DFT results

MoRu3Ge4 (molybdenum ruthenium germanide) [R3]
functional: DFT (PBEsol)
electronic density of states near the Fermi level (within about 0.2 eV): 0.724 states/eV per atom

intermetallic Rh2CuAl3 [P4/mmm]
functional: HSE06 hybrid DFT
electronic density of states near the Fermi level (within about 0.2 eV): 0.173 states/eV per atom

Y5C (yttrium carbide) [R-3m], uniaxial strain ε = -1.2% along [1-100]
functional: DFT (PBEsol)
electronic density of states near the Fermi level (within about 0.2 eV): 1.042 states/eV per atom
E_strained − E_unstrained: 1.171 meV/atom
uniaxial stress (+ tensile, − compressive): -1.074 GPa

Al4N2AsSb [Pmm2], biaxial ε_∥ = +1%, (100) plane
functional: DFT (PBEsol)
electronic density of states near the Fermi level (within about 0.2 eV): 0.229 states/eV per atom

intermetallic MnGa4 [Im-3m], (110) in-plane biaxial strain of +2%, no out-of-plane cell relaxation
functional: DFT-LDA
remark: not the ground state
electronic density of states near the Fermi level (within about 0.2 eV): 0.575 states/eV per atom
near-E_F spin polarization: 25.11 %
maximum atom-resolved spin moment: 0.333 μB
magnetocrystalline anisotropy energy (positive for an easy axis): 0.000 meV/atom
magnetocrystalline anisotropy energy density (positive for an easy axis): 0.000 MJ/m³
atomic orbital magnetic moment (most magnetic element): -0.004 μB
experiment: MnGa4 (Im-3m): ordered moment 0.8 μB (for Mn, at 1.5 K, by neutron powder diffraction, on a polycrystal)

SnSTe [P2/m]
functional: rVV10
electronic density of states near the Fermi level (within about 0.2 eV): 0.288 states/eV per atom
VRH shear modulus G: 11.45 GPa
E_Hill: 30.66 GPa
VRH Poisson's ratio: 0.339

intermetallic Pt4Ni5 [I4/mmm], biaxial ε_∥ = -0.8%, (001) plane
functional: r2SCAN meta-GGA
electronic density of states near the Fermi level (within about 0.2 eV): 1.166 states/eV per atom
near-E_F spin polarization: -71.62 %
maximum atom-resolved spin moment: 0.919 μB

intermetallic Hf4TiMo [Amm2], pressure: 2 GPa
functional: DFT (PBEsol)
electronic density of states near the Fermi level (within about 0.2 eV): 1.248 states/eV per atom

intermetallic TiTa [Pmmn]
functional: r2SCAN meta-GGA
electronic density of states near the Fermi level (within about 0.2 eV): 1.248 states/eV per atom
VRH shear modulus G: 45.12 GPa
E_Hill: 123.2 GPa
VRH Poisson's ratio: 0.365
polycrystalline P-wave velocity: 4.436 km/s
shear sound speed (polycrystalline): 2.045 km/s

Ca2PdAu3In2 [P3m1]
functional: HSE06 hybrid DFT
electronic density of states near the Fermi level (within about 0.2 eV): 0.390 states/eV per atom

intermetallic Lu5Ru4In [P4/mmm]
functional: r²SCAN-L
electronic density of states near the Fermi level (within about 0.2 eV): 0.637 states/eV per atom

MgHf2B6 [P6/mmm], on the lattice of MgTi2B6
functional: DFT-LDA
electronic density of states near the Fermi level (within about 0.2 eV): 0.138 states/eV per atom

Co3NP [Cmcm]
functional: HSE06 hybrid DFT
electronic density of states near the Fermi level (within about 0.2 eV): 0.202 states/eV per atom

GaB2As2Sb [Imm2]
functional: DFT (PBEsol)
electronic density of states near the Fermi level (within about 0.2 eV): 0.185 states/eV per atom

Sc2S [P-3m1]
functional: rev-vdW-DF2
electronic density of states near the Fermi level (within about 0.2 eV): 0.929 states/eV per atom

intermetallic CrNbZn4 [F-43m]
functional: TASK
electronic density of states near the Fermi level (within about 0.2 eV): 0.328 states/eV per atom
near-E_F spin polarization: -95.60 %
maximum atom-resolved spin moment: 3.699 μB

intermetallic ZrVCu2Sn4 [P4mm], same cell size and shape as ZrVCu2Ge4
functional: WC
electronic density of states near the Fermi level (within about 0.2 eV): 0.278 states/eV per atom

Li3SbS4 (lithium tetrathioantimonate) [I4/mmm]
functional: DFT (PBEsol)
electronic density of states near the Fermi level (within about 0.2 eV): 0.552 states/eV per atom

Pb2GeHgTe4 [Cmmm], same cell size and shape as Pb2SnHgTe4
functional: vdW-DF-C09
electronic density of states near the Fermi level (within about 0.2 eV): 0.323 states/eV per atom

V2Pt3Zn [P4/mmm], +1.6% biaxial strain in the (110) plane
functional: rev-vdW-DF2
electronic density of states near the Fermi level (within about 0.2 eV): 0.618 states/eV per atom
E_strained − E_unstrained: 6.268 meV/atom
average in-plane normal stress (+ tensile, − compressive): 4.441 GPa

Cu2Se3 [Cmcm], +1.6% biaxial strain in the (010) plane
functional: DFT-LDA
electronic density of states near the Fermi level (within about 0.2 eV): 0.499 states/eV per atom

intermetallic Hf3Mn2Ag [P4/mmm], pressure: 10 GPa
functional: HSE06 hybrid DFT
electronic density of states near the Fermi level (within about 0.2 eV): 0.367 states/eV per atom

Y2SiSe [R-3m]
functional: HSEsol+SOC
electronic density of states near the Fermi level (within about 0.2 eV): 0.153 states/eV per atom
mean Fermi velocity ⟨v_F⟩: 5.849 10⁵ m/s

BiInSb2Te6 [Imm2], +2.4% shear strain between [001] and [010]
functional: DFT (PBEsol)
electronic density of states near the Fermi level (within about 0.2 eV): 0.460 states/eV per atom
E_strained − E_unstrained: 0.039 meV/atom
τ_shear: 0.032 GPa